Simulation summary

CsPb2Br5 in I4/mcm by DFT-LDA => volume 31.1 Å³ per atom
Y4Ga3BN8 in Pm by GGA-PBE => volume 14.9 Å³ per atom
Au2AgSn2 in I41/amd by SevenNet-0 (machine-learned potential) => volume 23.4 Å³ per atom
InGaBN3 in Cm by MACE-MPA-0 (machine-learned potential) => volume 10.6 Å³ per atom
2H-SiC in P6_3mc, -1.5% biaxial strain in the (0001) plane by GGA-PBE => volume 10.2 Å³ per atom; vs observed: unstrained SiC (P63mc): volume = 10.34 Å³/atom (diffraction)
Sn3GeO8 in C2/m, -3% biaxial strain in the (001) plane by rigid-ion Morse (force field) => volume 10.9 Å³ per atom
Ta2W2S5Se3 in Cm, +1.5% biaxial strain in the (100) plane by optB88-vdW => volume 20.8 Å³ per atom
SrAg2ZrSn2 in R3m, +1.6% biaxial strain in the (0001) plane by MACE-MPA-0 (machine-learned potential) => volume 26.4 Å³ per atom
Ti2AgCu3Al2 in Pm, -4.5% biaxial strain in the (010) plane by PET-OMat-S (machine-learned potential) => volume 13.8 Å³ per atom
VRuN in I-4m2 by GGA-PBE => volume 11.0 Å³ per atom
CsRbAl2Cl6 in F-43m by r²SCAN => volume 28.4 Å³ per atom
ordered Si0.5Ge0.5 in Imm2 by GGA-PBEsol => volume 21.3 Å³ per atom
Ga3AlN2Sb2 in Pmm2 by PET-OMAD-S (machine-learned potential) => volume 18.4 Å³ per atom
ZnSiO3 in C2/m, -0.8% biaxial strain in the (010) plane by rigid-ion Morse (force field) (remark: doubtful: it relaxed to a cell whose proportions differ from the given one's by over 8%) => volume 10.7 Å³ per atom; vs observed: unstrained ZnSiO3 (C2/c): volume = 11.05 Å³/atom (diffraction)
GaSe in C2/m by PET-OMat-S+D3(BJ) (machine-learned potential) => volume 24.4 Å³ per atom; vs observed: GaSe (P63/mmc): volume = 24.13 Å³/atom (diffraction)
Ge3C in P3m1, -1.6% uniaxial strain along [11-20] by GFN1-xTB (tight binding) => volume 18.3 Å³ per atom
LiGaO2 in P4/mmm, +1.6% uniaxial strain along [001] by LAK => volume 8.6 Å³ per atom; vs observed: unstrained LiGaO2 (Pna21): volume = 10.75 Å³/atom (diffraction)
YCuOS in Pmm2, at 20 GPa by AM05+U => volume 14.3 Å³ per atom
MnFe2Ni3 in Pmma, -1.5% uniaxial strain along [001] by PET-OMat-S (machine-learned potential) => volume 11.4 Å³ per atom
MgHg2ZnSe4 in Pmm2 by GGA-PBEsol => volume 26.5 Å³ per atom
BN in P6_3/mmc, started as NiAs type by GFN1-xTB (tight binding) => volume 5.6 Å³ per atom; vs observed: BN (F-43m): volume = 5.91 Å³/atom (diffraction)
TiSiN in I4_1md, +0.8% biaxial strain in the (001) plane by MACE-MPA-0 (machine-learned potential) => volume 11.4 Å³ per atom
AlSb by PBE+D3 => volume 29.5 Å³ per atom; vs observed: volume = 28.86 Å³/atom (diffraction)
tetragonal BaTiO3 in P4mm by r²SCAN => volume 13.0 Å³ per atom; vs observed: volume = 12.81 Å³/atom (298 K, diffraction)